Simulation summary

Tl2VF5 (C2/c) was studied in r2SCAN+U, where its avg. spin mag. moment per V (own + induced) equals 2 μ_B.
Within DFT-r2SCAN, KCu2VSe4 (Ama2) is found to have a V/N of 24.8 Å3/atom. In experiments on it, the volume is 24.37 Å³/atom (293 K, diffraction).
Within DFT-r2SCAN, Sc4PtAg3 (P4/mmm) is found to have a V/N of 19.3 Å3/atom.
Y2Ni3Ir (R-3m) was studied in DFT-r2SCAN, where its theoretical Eg (with SOC) equals 0.00 eV.
La2MnIr4P3 (P-4m2) was studied in DFT-r2SCAN, where its minimum iridium–phosphorus bond distance d_min equals 2.36 Å, its minimum manganese–iridium bond distance d_min equals 2.44 Å and its minimum lanthanum–phosphorus bond distance d_min equals 3.15 Å.
BaBS3 (P1) was studied in DFT-HSE06, where its theoretical smallest direct gap equals 2.53 eV and its theoretical Eg (with SOC) equals 2.49 eV.
Cu2Mn3TiS8 (R-3m) was studied in DFT-r2SCAN, where its mean Cu Bader volume equals 13.4 Å3, its mean Mn Bader volume equals 9.7 Å3, its mean Ti Bader volume equals 8.9 Å3 and its mean S Bader volume equals 22.6 Å3.
Bi2Sn3Te2S4 (R-3m) was studied in r2SCAN+rVV10, where its shear modulus G equals 22.9 GPa, its E equals 57.5 GPa, its Poisson's ratio equals 0.26, its ρ_calc equals 6.32 g/cc, its bulk modulus equals 37.9 GPa and its universal anisotropy index A^U equals 1.1.
Within r2SCAN+U shifted to the HSE06 gap, BiCrO3 (R3m) is found to have a refractive index in the long-wavelength limit of 2.38, an optical permittivity ε_opt of 5.68, an index of refraction at 589 nm of 2.47, a long-wavelength refractive-index anisotropy of 0.027, a 589 nm birefringence of 0.041 and an Abbe number Vd of 22.
Nb2NiRh (P4/mmm) was studied in DFT-r2SCAN, where its ρ × λ (worst axis) equals 7.12 ×10⁻¹⁶ Ω m².
Within DFT-r2SCAN, YPdAu2 (Pmmn) is found to have an yttrium 4d occupation number per atom of 2.2, a normalized first moment of the occupied Y 4d projected density of states about EF of -3.09 eV, a palladium 4d occupation number per atom of 9.4, a normalized first moment of the occupied Pd 4d projected density of states about EF of -2.79 eV, a gold 5d occupation number per atom of 9.6 and a normalized first moment of the occupied Au 5d projected density of states about EF of -4.79 eV.
Within DFT-r2SCAN, K4BaV6O18 (R3c) is found to have an energy above the hull (EAH) of 4 meV atom⁻¹, a cohesive energy of the solid of 5.55 eV atom⁻¹ and a ρ_calc of 2.95 g/cc.